monoclinic SiAs, at 1.5 GPa by DD-PBE0 → computed minimum direct band gap 1.231 eV [experiment: SiAs (C2/m) at ambient pressure: band gap 1.45 eV (powder, diffuse reflectance)]
ordered Si0.5Ge0.25Sn0.25 (Fmm2, No. 42) by PBE0 → computed minimum direct band gap 1.438 eV